Computed values

formula	space group	functional	formation energy per atom [eV/atom]	lab value
Na₂Bi₂Al₃F₁₇ (sodium bismuth aluminum fluoride)	C2/m	r²SCAN+rVV10	-3.31	-
B6Sb	Pm-3m	DFT-PBE	0.41	-
YPtSi (yttrium platinum silicide)	Pnma	DFT (r2SCAN)	-1.28	-
Tl₃SbTe₃	R3m	r²SCAN+rVV10	-0.25	-
TlGd₄O₄Br	P4₂/mmc	DFT (r2SCAN)	-2.85	-
PbC8Bi	Pmmm	r²SCAN+rVV10	0.14	-
KBaAl₂Si₂ (potassium barium aluminum silicide)	P3̄m1	DFT (r2SCAN)	-0.28	-
Cr2VSe4	P2/m	DFT (r2SCAN)	-0.88	-
Zr₃VAs₅ (zirconium vanadium arsenide)	P6₃/mcm	DFT (r2SCAN)	-0.84	-
Ca₂Y₂BeN₄ (calcium yttrium beryllium nitride)	I4/mmm	DFT (r2SCAN)	-1.48	-
C₃H₆P₂O₃	Pmn2₁	r²SCAN+D4	-0.47	-
KZn₂(BO₃)Br₂	R32	DFT (r2SCAN)	-1.93	-
ordered YSe₁.₅S₀.₅	Pc	DFT (r2SCAN)	-1.84	-
Mg₂VO₃ (magnesium vanadium oxide)	C2/m	DFT (r2SCAN)	-2.71	-
CsCl-type rhodium aluminide	-	DFT (r2SCAN)	-1.17	formation enthalpy -212.7 kJ/mol, or -1.102 eV/atom (powder, direct synthesis calorimetry)
La₃Co₂O₇ (lanthanum cobalt oxide)	Imm2	r²SCAN+U	-2.81	-
As₂P₂Te	P2₁	DFT (r2SCAN)	0.03	-
Sr₂AsF	I4̄2d	DFT (r2SCAN)	-2.19	-
MgVReO₇ (magnesium vanadium rhenium oxide)	R3	DFT (r2SCAN)	-2.25	-
BaSi₂O₂N₂	Cmc2₁	r²SCAN+rVV10	-2.35	-
Hf₄B₂O	R3̄m	DFT (r2SCAN)	-1.21	-
LaCoBr (lanthanum cobalt bromide)	P3̄m1	DFT (r2SCAN)	-1.07	-
LaAc₃Fe₄O₁₂ (lanthanum actinium iron oxide)	P4₂/mmc	r²SCAN+U	-2.84	-
BaAlSiH	P3m1	r²SCAN+rVV10	-0.56	-